First-principles data

berlinite-type BPO$_{4}$ | r2SCAN | average volume per atom: 10 Å³/atom [lab value: volume = 9.48 Å³/atom (diffraction)]
Sb2TeO8 [P21/c], no spin | r2SCAN | average volume per atom: 11 Å³/atom